When CuIn2Al3O8 in Cm is calculated with DFT (PBE), the highest spin magnetic moment among all atomic sites is 0.086 Bohr magnetons.
We ran DFT (PBE) on C2MnSi12 in Imma and found that its highest spin magnetic moment among all atomic sites is 0.000 Bohr magnetons.
We ran DFT (PBE) on CoCuMg14O16 in P4/mmm and found that its highest spin magnetic moment among all atomic sites is 2.228 Bohr magnetons.
When MnTe in P63/mmc (under biaxial strain of +1.5% in the (11-20) plane) is calculated with HSE06 hybrid DFT, the highest spin magnetic moment among all atomic sites is 4.336 Bohr magnetons. When unstrained MnTe (hexagonal NiAs type, P63/mmc) is measured, the ordered moment is 4.8 μB (for Mn, neutron diffraction).
When BaFe4Mn3O12 in C2/m is calculated with PBE+U, the highest spin magnetic moment among all atomic sites is 4.230 Bohr magnetons.
We ran DFT (PBE) on FeLuNiO4 in R3m (under biaxial strain of +3.6% in the (0001) plane) and found that its highest spin magnetic moment among all atomic sites is 3.048 Bohr magnetons and its average in-plane stress (tensile positive) is 5.758 GPa.
When VMnFe4 in P-6m2 (+3% biaxial strain in the (0001) plane) is calculated with WC (remark: doubtful), the highest spin magnetic moment among all atomic sites is 3.181 Bohr magnetons.
We ran DFT-LDA on MnFeF4 in Cmmm and found that its highest spin magnetic moment among all atomic sites is 4.370 Bohr magnetons.